{"compound": "RuCoNi2Al5", "space_group": "Pmm2, #25", "system": "at 8 GPa", "method": "SevenNet-0 (machine-learned potential)", "atomic volume [Å^3/atom]": 14.0}
{"compound": "4H-SiC", "space_group": "P63mc, #186", "system": "-2% axial strain in the [0001] direction", "method": "GFN1-xTB (tight binding)", "atomic volume [Å^3/atom]": 11.1, "experiment": "unstrained SiC (R3m): volume = 10.33 Å³/atom (diffraction)"}
{"compound": "Ta5N6", "space_group": "P63/mcm, #193", "system": "-0.8% axial strain in the [11-20] direction", "method": "GGA-PBE", "atomic volume [Å^3/atom]": 11.2, "experiment": "unstrained Ta5N6 (P63/mcm): volume = 10.92 Å³/atom (diffraction)"}
{"compound": "Ba3ZrHf2O9", "space_group": "P-3m1", "method": "PW91", "atomic volume [Å^3/atom]": 14.9}
{"compound": "ZrMoN2", "space_group": "P-6m2, #187", "method": "vdW-DF-cx", "atomic volume [Å^3/atom]": 12.7}
{"compound": "Sr2CrHfO6", "space_group": "Fm-3m, #225", "method": "SevenNet-0 (machine-learned potential)", "atomic volume [Å^3/atom]": 12.8}
{"compound": "Sn5SiGe6", "space_group": "P3m1, #156", "system": "-3% biaxial strain parallel to (11-20)", "method": "DFT-LDA", "atomic volume [Å^3/atom]": 25.0}
{"compound": "ordered In0.25Ga0.75Sb", "space_group": "P3m1, #156", "system": "-3% biaxial strain parallel to (0001)", "method": "GGA-PBE", "atomic volume [Å^3/atom]": 30.4}
{"compound": "TiAl", "space_group": "P-6m2", "system": "-3% biaxial strain in the (0001) plane", "method": "GGA-PBE", "atomic volume [Å^3/atom]": 16.0}
{"compound": "TlInS2-II", "method": "MACE-MPA-0 (machine-learned potential)", "atomic volume [Å^3/atom]": 24.8, "experiment": "volume = 23.39 Å³/atom (diffraction)"}
{"compound": "Fe4Co3Ni", "space_group": "P4/mmm, #123", "system": "+1.5% axial strain in the [110] direction", "method": "EAM (force field)", "atomic volume [Å^3/atom]": 11.4}
{"compound": "marcasite-type RuP2", "space_group": "Pnnm", "system": "+3% biaxial strain in the (100) plane", "method": "CHGNet 0.3.0 (machine-learned potential)", "remark": "doubtful: it relaxed to a cell whose proportions differ from the given one's by over 8%", "atomic volume [Å^3/atom]": 15.2, "experiment": "unstrained RuP2 (Pnnm): volume = 14.42 Å³/atom (diffraction)"}
{"compound": "Na3As", "space_group": "P63/mmc, #194", "method": "PET-OMat-S (machine-learned potential)", "atomic volume [Å^3/atom]": 25.5, "experiment": "volume = 25.17 Å³/atom (diffraction)"}
{"compound": "Sr2HfTiO6", "space_group": "Pmm2, #25", "method": "PET-OMAD-S (machine-learned potential)", "atomic volume [Å^3/atom]": 12.9}
{"compound": "HgCl", "space_group": "I4/mmm", "method": "PBEsol+D3(BJ)", "atomic volume [Å^3/atom]": 25.2, "experiment": "volume = 27.35 Å³/atom (diffraction)"}
{"compound": "HfMoN2", "space_group": "C2/m, #12", "method": "vdW-DF-cx", "atomic volume [Å^3/atom]": 10.7}